Compound; Space group; Case; Functional; Computed energy gap [eV]; experiment
silver thioaluminate; #156; -; DFT-PBEsol; 1.77; AgAlS2 (I-42d): band gap 3.13 eV (single crystal, room-temperature gap)
alpha-germanium(II) telluride; -; -; HSE06@PBE; 0.76; optical gap 0.8 eV (crystalline, approximate absorption edge, probably Burstein-shifted above the true gap)
AlCu2Li; #225; -; LDA (VWN); 0.00; -
Al3Ag; #221; using the CuAl3 cell parameters; DFT-r2SCAN; 0.00; -